Calculated properties

aluminum arsenate [P3₁21, no. 152], +1.5% equibiaxial strain in (0001) by PBEsol => cell volume per atom 14.2 Å³/atom [lab value: unstrained AlAsO4 (P3121): volume = 13.63 Å³/atom (293 K, diffraction)]
Li₃Ge [Fm3̄m, no. 225] by PBEsol (remark: doubtful) => cell volume per atom 14.9 Å³/atom